Calculated properties

At the r2SCAN+D3(BJ) level, an atomically thin sheet of TiSe₂ (titanium diselenide) (two layers, parallel, Se over Se) shows an a-axis length of 3.536 Å, an average nearest-neighbour interatomic distance of 2.548 Å, a separation of the outermost nuclei along the surface normal of 9.726 Å and a spacing d between monolayer centers in the bilayer of 6.672 Å. At the r2SCAN meta-GGA level, Li2 Nb1 O6 Ta1 in R3 shows an a-axis length of 5.134 Å, a cell length c of 13.85 Å, a ρ of 6.048 g/cm³, an average nearest-neighbour interatomic distance of 1.927 Å and a Li–neighbour distance averaged over the 6 closest atoms of 2.146 Å. In the lab, Br3 Cs1 V1 (P63/mmc) shows a = 7.56, c = 6.32 Å (CsNiCl3 type). According to r2SCAN meta-GGA, Br3 Cs1 V1 in P6₃/mmc (remark: not the ground state) has an a-axis length of 7.628 Å, a cell length c of 6.485 Å, a ρ of 4.305 g/cm³, an average nearest-neighbour interatomic distance of 2.884 Å and a Br–neighbour distance averaged over the 2 closest atoms of 2.651 Å. At the rev-vdW-DF2 level, an atomically thin sheet of GeC (germanium carbide) (two layers, turned 180°, C over a hollow) shows an a-axis length of 3.230 Å, an average nearest-neighbour interatomic distance of 1.865 Å, a separation of the outermost nuclei along the surface normal of 3.613 Å and a spacing d between monolayer centers in the bilayer of 3.588 Å. At the r2SCAN+D3(BJ) level, a sheet of SnSTe shows an a-axis length of 3.876 Å, an average nearest-neighbour interatomic distance of 2.726 Å and a separation of the outermost nuclei along the surface normal of 3.238 Å. According to DFT (PBEsol), In2AlNSb2 in I-4m2 has an a-axis length of 4.126 Å, a cell length c of 17.80 Å, a ρ of 5.636 g/cm³, an average nearest-neighbour interatomic distance of 2.446 Å and a N–neighbour distance averaged over the 4 closest atoms of 2.283 Å. According to PBE+D3(BJ), an atomically thin sheet of Bi2 Se1 Te2 (two layers, turned 180°, Te over Te) has an a-axis length of 4.259 Å, an average nearest-neighbour interatomic distance of 3.046 Å, a separation of the outermost nuclei along the surface normal of 18.32 Å and a spacing d between monolayer centers in the bilayer of 11.05 Å. According to PBE+D3(BJ), an atomically thin sheet of CdF₂ (cadmium fluoride) (two layers, parallel, F over F) has an a-axis length of 3.541 Å, an average nearest-neighbour interatomic distance of 2.279 Å, a separation of the outermost nuclei along the surface normal of 7.067 Å and a spacing d between monolayer centers in the bilayer of 5.048 Å. At the DFT (PBE) level, As2 Cd1 Mg2 in P4̄m2 shows an a-axis length of 3.941 Å, a cell length c of 7.120 Å, a ρ of 4.668 g/cm³, an average nearest-neighbour interatomic distance of 2.714 Å and a Cd–neighbour distance averaged over the 4 closest atoms of 2.749 Å. At the rev-vdW-DF2 level, an atomically thin sheet of Bi1 Ge1 Sb1 Te4 (two layers, turned 180°, Te over a deeper Te) shows an a-axis length of 4.281 Å, an average nearest-neighbour interatomic distance of 3.005 Å, a separation of the outermost nuclei along the surface normal of 25.38 Å and a spacing d between monolayer centers in the bilayer of 14.16 Å. At the PBE+D3(BJ) level, an atomically thin sheet of Bi₂Se₃ (bismuth selenide) shows an a-axis length of 4.118 Å, an average nearest-neighbour interatomic distance of 2.899 Å and a separation of the outermost nuclei along the surface normal of 7.043 Å. At the PBE+D3(BJ) level, an atomically thin sheet of Mo1 S1 Te1 (two layers, turned 180°, Te over Mo) shows an a-axis length of 3.317 Å, an average nearest-neighbour interatomic distance of 2.516 Å, a separation of the outermost nuclei along the surface normal of 9.825 Å and a spacing d between monolayer centers in the bilayer of 6.435 Å. In the lab, LaPd2Sb2 (P4/nmm) shows a = 4.568, c = 10.266 Å (CaBe2Ge2 type, polycrystal, x-ray diffraction). According to DFT (PBE), LaPd2Sb2 in P4/nmm has an a-axis length of 4.693 Å, a cell length c of 10.56 Å, a ρ of 8.496 g/cm³, an average nearest-neighbour interatomic distance of 2.818 Å and a Sb–neighbour distance averaged over the 4 closest atoms of 2.688 Å. According to PBE+D3(BJ), an atomically thin sheet of ordered GaTe₀.₅Se₀.₅ (two layers, parallel, Se over a hollow) has an a-axis length of 3.935 Å, an average nearest-neighbour interatomic distance of 2.518 Å, a separation of the outermost nuclei along the surface normal of 13.04 Å and a spacing d between monolayer centers in the bilayer of 8.127 Å. When TiPtGe (F-43m) is measured, a = 5.935 Å (powder, diffraction). According to DFT-LDA, half-Heusler TiPtGe in F-43m has an a-axis length of 5.883 Å, a ρ of 10.30 g/cm³, an average nearest-neighbour interatomic distance of 2.547 Å and a Ge–neighbour distance averaged over the 4 closest atoms of 2.547 Å. At the rVV10 level, an atomically thin sheet of NbS₂ (niobium disulfide) shows an a-axis length of 3.415 Å, an average nearest-neighbour interatomic distance of 2.505 Å and a separation of the outermost nuclei along the surface normal of 3.090 Å.